DFT results

Crystal & Symmetry & Case & Theory & Remark & Result & experiment \\
\hline
Ti₂Ga₃ & P4/m & - & PET-OMat-S (machine-learned potential) & - & average volume per atom 15.9 Å^3/atom & volume 15.84 Å³/atom (diffraction) \\
CaMg₂As₂ & P3̄m1 & biaxially strained by +1.6% in the (0001) plane, cell otherwise fixed & PET-OMat-S+D3(BJ) (machine-learned potential) & - & ΔE vs. the undeformed cell 5.026 meV per atom; half-trace of the in-plane stress tensor (compression negative) 2.146 GPa & - \\
NbTi₃O₈ & Immm & biaxially strained by -1.5% in the (001) plane, cell otherwise fixed & PET-OMat-S (machine-learned potential) & - & ΔE vs. the undeformed cell 9.194 meV per atom; half-trace of the in-plane stress tensor (compression negative) -9.270 GPa & - \\
MgO & - & (111) biaxial strain, ε = +1.2% & DFT (PBE) & - & average electronic part of the relative permittivity 3.192; long-wavelength index of refraction (isotropic average) 1.787; n_e − n_o -0.006 & unstrained MgO (fcc, Fm-3m): refractive index 1.736 (at 589 nm); unstrained MgO (rocksalt, Fm-3m): electronic permittivity 2.95 (single crystal, 295 K, infrared reflectance) \\
Ti₂NbMoS₈ & C2/m & (100) biaxial strain, ε = -0.5% & DFT (PBEsol) & - & DOS within ~0.4 eV of E_F 0.478 states/eV per atom; ΔE vs. the undeformed cell 0.457 meV per atom; half-trace of the in-plane stress tensor (compression negative) -0.569 GPa & - \\
CuPt-ordered Ga2AsSb & R3m & - & PET-MAD-S 1.6 (machine-learned potential) & - & G_VRH 34.35 GPa; Young's modulus (Voigt–Reuss–Hill average) 85.60 GPa; elastic constant C11 105.8 GPa; elastic constant C12 32.25 GPa; elastic constant C13 27.94 GPa; elastic constant C33 118.1 GPa & - \\
ordered W₀.₂₅Mo₀.₇₅ & Cmmm & -4.5% uniaxial deformation along [010] & PET-OMAD-S (machine-learned potential) & without LO-TO splitting & ω_max(Γ) 259 cm-1 & - \\
Ta₂Se₃ & P2₁/m & - & DFT (PBEsol) & - & DOS within ~0.2 eV of E_F 0.429 states/eV per atom & - \\
HfWTe₈ & P422 & (001) biaxial strain, ε = -0.75% & MACE-MPA-0 (machine-learned potential) & - & ΔE vs. the undeformed cell 1.051 meV per atom; half-trace of the in-plane stress tensor (compression negative) -0.759 GPa & - \\
YSc₂AlN₄ & I4/mmm & - & r2SCAN+D3(BJ) & - & bulk modulus K 208 GPa & - \\
ordered Sn₀.₁₂₅Si₀.₈₇₅C & R3m & - & MACE-MPA-0 (machine-learned potential) & - & average volume per atom 11.2 Å^3/atom & - \\
Tb2NiO4 & Cmce & - & PBE+U & - & average volume per atom 12.5 Å^3/atom & - \\
AlN & F4̄3m & +2% uniaxial deformation along [001] & DFT (PBE) & - & D_calc 3.173 g/cm3; nearest-neighbor distance averaged over all atoms 1.910 Å; shortest Al–X distance (X in the first shell) 1.910 Å; maximum distance from Al to its first-shell neighbors 1.910 Å; average transverse strain -0.666 % & unstrained AlN (point group 6mm, P63mc): density 3.26 g/cm³ \\
NbMo & Cmmm & - & MACE-MPA-0 (machine-learned potential) & - & bulk modulus K 250 GPa & - \\
BiAgO₂ & P6₃/mmc & - & DFT (PBE) & - & D_calc 7.642 g/cm3; nearest-neighbor distance averaged over all atoms 2.158 Å; cell length a 3.696 Å; unit-cell parameter c 12.81 Å; mean distance between the bismuth site and the 6 closest atoms 2.415 Å & - \\
PtFe₃SiS₂ & R3̄m & - & PET-OMat-S (machine-learned potential) & doubtful: it relaxed to a cell whose proportions differ from the given one's by over 8%; without LO-TO splitting & ω_max(Γ) 447 cm-1 & - \\